Computed values

NiCoS<sub>2</sub> (space group P-3m1, trigonal) by MACE-MPA-0 (machine-learned potential) (remark: without LO-TO splitting) -> highest phonon wavenumber at q = 0 (without LO–TO splitting) 267 1/cm
Ti<sub>2</sub>Pb<sub>3</sub>C<sub>3</sub>Sn<sub>2</sub> (space group R3m, rhombohedral) by SevenNet-l3i5 (machine-learned potential) (remark: without LO-TO splitting) -> highest phonon wavenumber at q = 0 (without LO–TO splitting) 607 1/cm
Be<sub>2</sub>NiZnAl<sub>2</sub> (space group Pm, monoclinic) by PET-OMat-S (machine-learned potential) (remark: without LO-TO splitting) -> highest phonon wavenumber at q = 0 (without LO–TO splitting) 583 1/cm
HfMoN<sub>2</sub> (space group P-3m1, trigonal) by PBEsol (remark: without LO-TO splitting) -> highest phonon wavenumber at q = 0 (without LO–TO splitting) 581 1/cm
TaNi<sub>3</sub> (space group Fm-3m, cubic) by EAM (force field) (remark: without LO-TO splitting) -> highest phonon wavenumber at q = 0 (without LO–TO splitting) 254 1/cm
CeB<sub>6</sub> (cerium hexaboride) (space group Pm-3m, cubic), +1% uniaxial strain parallel to [111] by r²SCAN (remark: without LO-TO splitting) -> highest phonon wavenumber at q = 0 (without LO–TO splitting) 1292 1/cm [lab value: unstrained CeB6 (Pm-3m): highest zone-centre phonon 1271 cm⁻¹ (single crystal, 300 K, Raman scattering)]
Mg<sub>2</sub>PCl (space group R3m, rhombohedral), (0001) plane strained biaxially by +2.4% by PBE (remark: without LO-TO splitting) -> highest phonon wavenumber at q = 0 (without LO–TO splitting) 385 1/cm
Mn<sub>3</sub>Co<sub>3</sub>Sn<sub>2</sub> (space group P4mm, tetragonal) by SevenNet-l3i5 (machine-learned potential) (remark: not the ground state; without LO-TO splitting) -> highest phonon wavenumber at q = 0 (without LO–TO splitting) 284 1/cm